Computed values

r2SCAN+rVV10 gives monoclinic ordered Sn0.5Ge0.5Bi2Te4 (C2/m, no. 12) a calculated band gap of 0.00 eV.
GW (G0W0 from PBEsol) predicts that trigonal ordered Si0.5Ge0.5 (P3m1, no. 156) (at a pressure of 3 GPa) has a calculated band gap of 0.79 eV. In the lab, Si0.5Ge0.5 (alloy, amorphous) shows an optical gap of 1.43 eV (film, hydrogenated a-Si,Ge:H, about 50 at.% Ge, magnetron sputtered, Tauc plot).
PBE predicts that rhombohedral LiF2H (R-3m, no. 166) (biaxial ε∥ = +2%, (0001) plane) has a calculated band gap of 7.94 eV.
LDA gives orthorhombic MnFeCo3Pd3 (Pmmm, no. 47) (sheared by +3% between the [100] and [001] axes) a calculated band gap of 0.00 eV.
HSEsol gives cubic BaZrO3 (Pm-3m, no. 221) (under uniaxial strain of +1.6% in the [111] direction) a calculated band gap of 4.58 eV. Measurements on unstrained BaZrO3 (Pm-3m) find a band gap of 5.1 eV (powder, UV-vis diffuse reflectance).
HSE06@PBE gives tetragonal CdPbS2 (P-4m2, no. 115) (in the CdHgS2 lattice) a calculated band gap of 1.02 eV.
LDA gives trigonal Hf5TiN6 (P-3m1, no. 164) a calculated band gap of 0.00 eV.
r2SCAN gives orthorhombic Mg2ScTaO6 (Pmm2, no. 25) a calculated band gap of 3.12 eV.
PBEsol gives Cs2SnSe3 (C2/m) a calculated band gap of 1.74 eV.
GW (G0W0 from PBE) gives cubic SrSnO3 (Pm-3m) (-2% uniaxial strain along [001]) a calculated band gap of 2.62 eV. Measurements on unstrained SrSnO3 (Pnma) find a band gap of 4.1 eV.
PBEsol+SOC predicts that zinc-blende InSb (F-43m) (+3% biaxial strain in the (001) plane, other dimensions held) (remark: doubtful: so small a gap may close between the k-points) has a calculated band gap of 0.05 eV. Measurements on unstrained InSb (sphalerite, F-43m) find a band gap of 0.17 eV (300 K, direct).
PBE gives Pd4GeSi (P-6m2) (at 3 GPa) a calculated band gap of 0.00 eV.
HSE06 gives HfTiO4 (Pmc21) (+1.5% biaxial strain in the (100) plane, other dimensions held) a calculated band gap of 4.20 eV. In the lab, HfTiO4 (orthorhombic, Pbcn) shows an optical gap of 3.42 eV (nanostructure, nanocrystalline sputtered film, allowed indirect transition, optical transmission).
PBE gives Rb4HCl3 (P4/mmm) a calculated band gap of 3.14 eV.
WC predicts that tetragonal LiMgO2 (P4/mmm, no. 123) (at a pressure of 10 GPa) has a calculated band gap of 0.00 eV.
PBE gives rhombohedral ordered LiTa0.5Nb0.5O3 (R-3, no. 148) a calculated band gap of 2.86 eV.
PBE gives orthorhombic Li2In3Sn2Pb (Pmmm, no. 47) a calculated band gap of 0.00 eV.
optB88-vdW predicts that trigonal ordered WSe0.5Te1.5 (P-3m1, no. 164) (P-3m1 atomic arrangement with 20% mixed pairs) has a calculated band gap of 0.49 eV.
AM05 gives cubic perovskite CaSnO3 (Pm-3m) a calculated band gap of 1.56 eV. Experimentally, CaSnO3 (perovskite, Pnma) has an optical gap of 4.44 eV.
GLLB-SC predicts that trigonal ordered W0.5Mo0.5SeTe (P3m1, no. 156) (sheared by +2.25% between the [11-20] and [0001] axes) has a calculated band gap of 0.99 eV.
SCAN predicts that orthorhombic PtNi3 (Pmmm, no. 47) has a calculated band gap of 0.00 eV.
PBE predicts that tetragonal YScInN3 (I4mm, no. 107) (biaxial ε∥ = -3%, (100) plane) has a calculated band gap of 0.49 eV.
PW91 gives a sheet of CdSn5O6 a calculated band gap of 1.62 eV.
LDA gives RbFePBr (Cc) (remark: doubtful) a calculated band gap of 0.00 eV.